Task: estimate the LDA result for Zn6S5Te in Cm.
Answer: calculated smallest direct gap 0.587 eV

Task: estimate the HISS result for zinc indium selenide in P-42m (under biaxial strain of +2% in the (001) plane, other dimensions fixed).
Answer: calculated smallest direct gap 2.132 eV, energy relative to the unstrained cell 6.175 meV/atom and mean in-plane stress, positive in tension 1.743 GPa
Experiment gives unstrained ZnIn2Se4 (alloy, I-42m) a smallest direct gap of 1.82 eV.

Task: estimate the r²SCAN+D3(BJ)-ATM+SOC result for AcRhH6 in R-3m (-2% biaxial strain parallel to (0001)).
Answer: calculated smallest direct gap 2.679 eV

Q: What does mBJ give for TaNO in C2/m?
A: The calculated smallest direct gap is 3.459 eV.
Measurements on it find a smallest direct gap of 2.59 eV (powder, optical).

Task: estimate the HSE06 result for NaPbSeI in R3m.
Answer: calculated smallest direct gap 2.777 eV

Q: What does evGW0@r²SCAN give for SrAg2PbCl6 in R-3 (at p = 4.5 GPa)?
A: The calculated smallest direct gap is 5.436 eV.

Task: estimate the HSE06 result for Sc2AlGaN4 in C2/m.
Answer: calculated smallest direct gap 2.813 eV

Q: What does HSE06 give for Ag2CdSnSTe3 in Cm?
A: The calculated smallest direct gap is 0.383 eV.

Q: What does HSEsol give for ordered Mg0.25Cd0.75S in P3m1 (ε_[0001] = +1.5%, uniaxial)?
A: The calculated smallest direct gap is 2.411 eV, the energy relative to the unstrained cell is 1.164 meV/atom and the uniaxial stress, positive in tension is 1.049 GPa.

Q: What does WC give for PbZn3Te4 in R3m (at the lattice parameters of HgZn3Te4)?
A: The calculated smallest direct gap is 0.758 eV.

Q: What does PBEsol give for CsSbSTe in R3m?
A: The calculated smallest direct gap is 1.479 eV.

Q: What does HSE06 give for zinc metatitanate in P-1?
A: The calculated smallest direct gap is 5.013 eV.
Measurements on ZnTiO3 (R-3) find a band gap of 3.1 eV.

Task: estimate the LDA result for arsenic sulfoiodide in P3m1.
Answer: calculated smallest direct gap 1.549 eV

Q: What does PBEsol+D3 give for sodium nitrite in Imm2?
A: The calculated smallest direct gap is 2.481 eV.
When it is measured, the optical gap is 3.14 eV (293.15 K, optical absorption edge).

Q: What does HSE06+D3(BJ) give for zirconium triselenide in P2_1/m (+1.5% biaxial strain parallel to (001))?
A: The calculated smallest direct gap is 1.271 eV, the energy relative to the unstrained cell is 4.383 meV/atom and the mean in-plane stress, positive in tension is 2.021 GPa.

Task: estimate the HSE06 result for SrHfNiAs2 in I-4m2.
Answer: calculated smallest direct gap 0.724 eV

Task: estimate the HSE06 result for Lu2TeH4 in R-3m.
Answer: calculated smallest direct gap 2.168 eV and hole mass (harmonic mean over directions) 0.139 m_e

Task: estimate the HSE06 result for lutetium sesquitelluride in P2_1/m.
Answer: calculated smallest direct gap 1.451 eV

Q: What does TASK give for chalcopyrite silver indium ditelluride (-2.4% biaxial strain parallel to (100))?
A: The calculated smallest direct gap is 1.084 eV.
In experiments on unstrained AgInTe2 (I-42d), the smallest direct gap is 1.12 eV (300 K, absorption).

Task: estimate the HSE06 result for In2Al3P2As3 in R3m.
Answer: calculated smallest direct gap 1.666 eV

Task: estimate the DSH result for 3R-tungsten(IV) sulfide (ε_[11-20] = +3.6%, uniaxial).
Answer: calculated smallest direct gap 2.157 eV
Measurements on unstrained WS2 (3R, R3m) find a smallest direct gap of 2.06 eV (77 K, A exciton transition energy, exciton binding not added).

Q: What does HSE06 give for Ce2N2Se in P-3m1 (-3% biaxial strain parallel to (0001))?
A: The calculated smallest direct gap is 1.991 eV, the energy relative to the unstrained cell is 25.30 meV/atom and the mean in-plane stress, positive in tension is -7.965 GPa.

Q: What does MS0 give for lanthanum copper oxysulfide in Cmme?
A: The calculated smallest direct gap is 1.600 eV.
Measurements on LaCuOS (ZrCuSiAs type, P4/nmm) find a band gap of 3.1 eV (direct).

Task: estimate the LAK result for wurtzite ZnS in P63mc (+2.25% uniaxial strain along [1-100], other dimensions held).
Answer: calculated smallest direct gap 3.139 eV
Experimentally, unstrained ZnS (2H, P63mc) has a band gap of 3.91 eV (2 K, gap at Gamma).